First-principles data

Calculations on zinc cyanamide (C2/c) with r2SCAN yield a volume of 12.7 A^3/atom. In the lab, ZnCN2 (I-42d) shows a volume of 13.16 Å³/atom (293 K, diffraction).
With r2SCAN, we obtain for Ag2HgI4 (P21) a formation energy from the elements of -0.32 eV atom⁻¹.
Calculations on CsCl-type RhBe with LDA yield a TD-DFT optical penetration depth δ_p at λ = 30.4 nm of 15.8 nm, a TD-DFT optical penetration depth δ_p at λ = 58.4 nm of 6.0 nm, a R(30.4 nm) from TDDFT of 1.03 % and a R(58.4 nm) from TDDFT of 25.9 %.
With r2SCAN, we obtain for Pd5Pb8 (Pm-3m) a formation energy from the elements of -0.18 eV atom⁻¹.